{"compound": "W2CoPt", "space_group": "I4/mmm", "method": "MACE-MPA-0 (machine-learned potential)", "remark": "without LO-TO splitting", "highest phonon wavenumber at q = 0 (without LO–TO splitting) [cm-1]": 190}
{"compound": "Cu2GeHgS2Te2", "space_group": "Fmm2, #42", "method": "r2SCAN", "volume [Å3/atom]": 24.2}
{"compound": "AgI4KLi2", "space_group": "Aem2, #39", "method": "HSE06", "Voigt–Reuss–Hill shear modulus [GPa]": 2.72, "Hill Young's modulus E_H [GPa]": 7.65, "maximum zone-centre phonon frequency ω_max of the modelled cell [cm-1]": 294.7, "Hill-averaged Poisson ratio": 0.406, "polycrystalline longitudinal sound velocity [km/s]": 2.201, "S-wave velocity of the polycrystalline material [km/s]": 0.876}
{"compound": "Co2Rh3Ru", "space_group": "P3m1, #156", "system": "(11-20) surface, 5.3 Å film", "method": "PBEsol", "net magnetization [μ_B/atom]": 0.66}
{"compound": "AgGa7", "space_group": "Fm-3m, #225", "system": "neutral C interstitial (C(i)), 32-atom cell", "method": "SOGGA", "near-Fermi-level density of states (DOS, window half-width ≈ 0.4 eV) [states/eV per atom]": 0.389}
{"compound": "Al2InSe3", "space_group": "C2/m, #12", "method": "HSE06+D3", "computed energy gap [eV]": 2.24}
{"compound": "FeGaV", "system": "(110)-oriented film, about 10 Å thick, with Al for the outermost Ga", "method": "PBEsol", "near-Fermi-level density of states (DOS, window half-width ≈ 0.2 eV) [states/eV per atom]": 0.787, "spin polarization near the Fermi level [%]": -4.65, "maximum site-projected spin moment [μB]": 0.648}
{"compound": "Pd2Ti", "space_group": "I4/mmm, #139", "system": "Fe-on-Pd substitution (FePd), 1 in 18", "method": "PBEsol", "near-Fermi-level density of states (DOS, window half-width ≈ 0.4 eV) [states/eV per atom]": 0.731, "spin polarization near the Fermi level [%]": -10.91, "net spin magnetisation per cell [μB]": 2.277, "maximum site-projected spin moment [μB]": 2.339}
{"compound": "Zr2Ta3Si4", "space_group": "P21/c", "system": "(010) surface, 6.8 Å film", "method": "r2SCAN", "near-Fermi-level density of states (DOS, window half-width ≈ 0.2 eV) [states/eV per atom]": 0.628}
{"compound": "In5Sb2ScTe4", "space_group": "P1, #1", "method": "SevenNet-l3i5 (machine-learned potential)", "S-wave velocity of the polycrystalline material [km/s]": 1.503, "Debye characteristic temperature from elastic data [K]": 161.4}
{"compound": "Ca2Pd2Cu4P5", "space_group": "I4/mmm", "method": "rev-vdW-DF2", "near-Fermi-level density of states (DOS, window half-width ≈ 0.4 eV) [states/eV per atom]": 0.299}
{"compound": "AlAs3GaIn", "space_group": "P3m1, #156", "system": "(11-20) surface, 8.2 Å film", "method": "HSE06", "EA [eV]": 3.75}
{"compound": "wolframite-type MgMoO4", "space_group": "P2/c", "system": "Cd substituting for Mo, 1 in 4", "method": "r2SCAN+D3(BJ)", "remark": "doubtful", "computed widest gap in the density of states around E_F [eV]": 1.302, "measured": "MgMoO4 (C2/m): optical gap = 4.97 eV (the energy at which the edge's Urbach tails converge, from 100 to 500 K, by optical absorption, on a single crystal)"}
{"compound": "Ba2Lu2O5SrTe", "space_group": "I4/mmm, #139", "method": "HSE06", "ρ_calc [g/cc]": 6.984, "average nearest-neighbor distance ⟨d_NN⟩ [angstrom]": 2.453, "a-axis lattice constant [angstrom]": 6.148, "c-axis length [angstrom]": 23.14, "mean separation ⟨d⟩ between strontium and its 4 closest neighbors [angstrom]": 2.568, "mean separation ⟨d⟩ between barium and its 4 closest neighbors [angstrom]": 2.903}
{"compound": "Cd4S3Te3Zn2", "space_group": "P1, #1", "system": "neutral Cd vacancy (VCd) (site 3 of 4), 24-atom cell", "method": "r2SCAN", "computed widest gap in the density of states around E_F [eV]": 1.113, "computed E_LUMO − E_HOMO [eV]": 0.000}
{"compound": "Hf2O8TiV", "space_group": "Pmmm, #47", "system": "neutral Hf vacancy (Vac(Hf)) (site 2 of 2), 36-atom cell", "method": "r2SCAN", "average outward relaxation of the first-neighbor shell around the defect [angstrom]": 0.237, "maximum atomic displacement in the host lattice [angstrom]": 0.280}
{"compound": "barium chromate", "space_group": "I4_1/amd, #141", "system": "(1 0 0) surface, 7.8 Å film", "method": "r2SCAN", "ionization potential [eV]": 7.13}
{"compound": "Au3TiZn2", "space_group": "P4/mmm, #123", "system": "(1 1 0) surface, 4.3 Å film", "method": "PBEsol+DMFT", "long-time d-shell moment in the paramagnet (maximum over sites) [μB]": 1.012, "highest instantaneous on-site magnetic moment of the d electrons [μB]": 1.886, "quasiparticle mass enhancement": 1.764}
{"compound": "As5Ga6InP2", "space_group": "Cm, #8", "system": "neutral As-on-Ga antisite (AsGa) (site 1 of 6), 28-atom cell", "method": "HSE06", "remark": "doubtful", "computed widest gap in the density of states around E_F [eV]": 0.497}
{"compound": "AuCuMg3PdY3", "space_group": "P3, #143", "system": "neutral Y-on-Mg antisite (YMg), 27-atom cell", "method": "HSE06", "near-Fermi-level density of states (DOS, window half-width ≈ 0.4 eV) [states/eV per atom]": 0.642}
{"compound": "MgScS2", "space_group": "R-3m", "system": "(10-10) surface, 10.4 Å film", "method": "r2SCAN", "electron work function [eV]": 4.02}
{"compound": "RhRu", "system": "(10-11)-oriented film, about 9 Å thick ({20-21} on the underlying hexagonal axes), with Ni for the outermost Rh", "method": "r2SCAN", "electron work function [eV]": 4.70}
{"compound": "AgS2Y", "space_group": "P2/m, #10", "method": "LDA", "electron effective mass [m_e]": 0.29}
{"compound": "Nb3RuTa2", "space_group": "Cmmm, #65", "system": "(0 1 0) surface, 6.8 Å film", "method": "BEEF-vdW", "near-Fermi-level density of states (DOS, window half-width ≈ 0.2 eV) [states/eV per atom]": 1.167}
{"compound": "4Hb-tantalum disulfide", "system": "Sn-on-Ta substitution (SnTa) (site 2 of 2), 1 in 12", "method": "r2SCAN+D3(BJ)", "a-axis lattice constant [angstrom]": 3.366, "c-axis length [angstrom]": 23.87, "⟨d_NN⟩ (dopant site, 6-fold coordination) [angstrom]": 2.614, "change in average atomic volume [%]": 2.005}
{"compound": "rubidium copper trifluoride", "system": "(100)-oriented film, about 12 Å thick", "method": "PBEsol", "a-axis lattice constant [angstrom]": 5.888, "cell length b [angstrom]": 7.943, "average nearest-neighbor distance ⟨d_NN⟩ [angstrom]": 2.063, "vertical distance between the top and bottom atoms [angstrom]": 11.30}
{"compound": "strontium titanate", "space_group": "Imma, #74", "method": "PBEsol+U", "computed widest gap in the density of states around E_F [eV]": 2.227, "computed E_LUMO − E_HOMO [eV]": 2.227, "measured": "SrTiO3 (perovskite): band gap = 3.2 eV (n-type anode, band-gap light photon energy)"}
{"compound": "Hf2N2Se", "space_group": "P6_3/mmc, #194", "system": "(11-20) surface, 3.6 Å film", "method": "r2SCAN", "surface energy per unit area [J/m2]": 1.36}
{"compound": "Rh2RuZr", "space_group": "P4/mmm, #123", "method": "PBEsol", "volume [Å3/atom]": 14.9}
{"compound": "Fe2Ge", "system": "(10-10) film, about 11 Å thick, with Co for the outermost Fe", "method": "PBEsol", "electron work function [eV]": 4.76}
{"compound": "CHfRuW", "space_group": "P-6m2, #187", "method": "vdW-DF-cx", "near-Fermi-level density of states (DOS, window half-width ≈ 0.4 eV) [states/eV per atom]": 0.542}
{"compound": "Al2IrRh", "space_group": "Fm-3m, #225", "system": "(1 1 0) surface, 6.3 Å film", "method": "HSE06", "remark": "doubtful: it includes the strain energy of another functional's geometry", "surface energy per unit area [J/m2]": 2.21}